DFT results

formula  space group  system  theory  remark  result  experiment
Fe3Rh  P4/mmm  -  r²SCAN  -  shear modulus G 98 GPa; Young's modulus (Y) 254 GPa  -
Tb2PbN  P63/mmc  (10-10) surface  r²SCAN  -  work function φ 3.11 eV  -
AgHg2InTe4  I-42m  -  r2SCAN+rVV10  without scattering by electrons  κph,a (300 K, r2SCAN BTE) 0.68 W/mK; b-axis lattice thermal conductivity at room temperature from the Boltzmann transport equation with r2SCAN 0.68 W/mK; lattice thermal conductivity along the c axis at room temperature (BTE, r2SCAN) 0.56 W/mK; isotopically pure average lattice thermal conductivity at room temperature (r2SCAN, BTE) 0.64 W/mK; lattice thermal conductivity along the most conductive direction at room temperature (BTE, r2SCAN) 0.68 W/mK  -
Sr3Si2As4  C2/c  -  r²SCAN  -  electronic dielectric permittivity εel (r2SCAN meta-GGA) 8.43  -
mullite-type Bi2Fe4O9  -  -  r²SCAN  -  incompressibility 89 GPa  bulk modulus 74 GPa (X-ray diffraction in a diamond anvil cell)
Pb15TiO17  Pmm2  -  DD-r2SCANH with spin-orbit coupling  -  computed band-gap energy 2.35 eV  -
SnSi2Te6  C2/c  -  r2SCAN+rVV10  -  enthalpy of formation -0.06 eV/atom  -
Pd5ZnS  P4/mmm  -  r²SCAN  -  net transport spin polarization along the majority-spin direction 0.00 %; ωp,min over all directions 2.64 eV; maximum plasma frequency over all directions 3.27 eV; electron mean free path–resistivity product λρ_0 26.2 10⁻¹⁶ Ω m²; (ρλ)_min (best transport axis) 23.7 10⁻¹⁶ Ω m²; resistivity × electron MFP, worst axis 27.7 10⁻¹⁶ Ω m²  -
BaSi2O5  C2/c  -  DD-r2SCANH with spin-orbit coupling  -  excess of the smallest direct bandgap over the fundamental bandgap at the DD-r2SCANH level 0.00 eV  -
Fe7Ti3O15  P-1  gap: own, wavelength: 589, thickness: 50  r2SCAN+U  -  computed energy of the absorption threshold above the fundamental gap 0.08 eV; computed Kane energy at the minimum direct band gap 0.02 eV; refractive index n (λ = 589 nm) 2.71; Δn at 589 nm 0.226  -
InGeTe3  R-3  -  r²SCAN  -  mean atomic volume 33.5 Å3/atom  -
ScHf2NbCo8  R3m  (0001) facet, non-spin-polarized  PBEsol  -  surface energy σ 2.60 J m-2  -
Ta3AlC  Cmcm  -  r²SCAN  -  incompressibility 220 GPa  -
Ce6WO12  R-3  temperature: 300  r²SCAN  without scattering by electrons or spins  lattice thermal conductivity along the most conductive direction at room temperature (BTE, r2SCAN) 4.32 W/mK; isotopically pure average lattice thermal conductivity at room temperature (r2SCAN, BTE) 3.75 W/mK; κph,a (300 K, r2SCAN BTE) 3.46 W/mK; b-axis lattice thermal conductivity at room temperature from the Boltzmann transport equation with r2SCAN 3.46 W/mK; lattice thermal conductivity along the c axis at room temperature (BTE, r2SCAN) 4.32 W/mK  -
Ca2MnTiO6  P21/c  -  r2SCAN+U  -  maximum on-site magnetic moment 2.56 Bohr magnetons; magnetization 0.00 T; E(lowest non-FM order) − E(FM) -10 meV per magnetic atom  -
MnCoGa2  P4/mmm  -  r²SCAN  -  shear modulus G 69 GPa; Young's modulus (Y) 173 GPa  -